AM05 gives VRuCoAg (Pmmm) a net magnetic moment of 0.20 μB/atom.
G0W0+BSE predicts that Xe (#229) has an extinction coefficient at 193 nm of 0.000.
r2SCAN gives Hf$_{4}$Ru$_{5}$Zn (#123) (external pressure of 10 GPa) a change in volume of -4.316 %.
rev-vdW-DF2 gives P (#67) a calculated band gap of 0.00 eV. Measurements on P (black phosphorus (orthorhombic), Cmce) find a band gap of 0.33 eV (4.4 K, scanning tunneling spectroscopy).
PBEsol predicts that RhCo$_{3}$Ag$_{3}$Cu (#115) ((110) in-plane biaxial strain of -2.25%) has a strain normal to the (110) plane of 2.570 %.
r2SCAN+rVV10 gives HfNbSe$_{3}$Te (#6) a mean distance from the Nb site to its 6 nearest neighbours of 2.670 Å.
PBEsol predicts that a two-dimensional structure of In$_{2}$O (remark: doubtful; without LO-TO splitting) has a highest zone-center phonon frequency of 247 cm-1.
PET-OMat-S (machine-learned potential) predicts that Ta$_{2}$W$_{3}$TiC$_{6}$ (#99) has a volume of 10.7 Å³/atom.